Simulation summary

Crystal	Space group	System	Theory	Result	expt.
C3H12GaN	#160	-	M06	calculated smallest direct gap 7.428 eV	-
Mg2Zr2Pt3	R-3m	-	DFT-PBEsol	volume 18.8 Å³/atom	-
tetragonal SrTiO3	I4/mcm	-0.75% biaxial strain in the (110) plane	hybrid DFT (HSE06)	calculated smallest direct gap 3.354 eV; energy relative to the unstrained cell 1.993 meV/atom; mean in-plane stress, positive in tension -3.108 GPa	unstrained SrTiO3 (perovskite, I4/mcm): band gap = 3.26 eV (single crystal, 3 K, optical absorption)
Al2In3N5	#12	-	hybrid DFT (HSE06)	calculated band gap 2.37 eV	Al0.40In0.60N (alloy, P63mc): optical gap = 2.3 eV (film, 298 K, apparent gap, high residual carrier concentration, optical transmittance)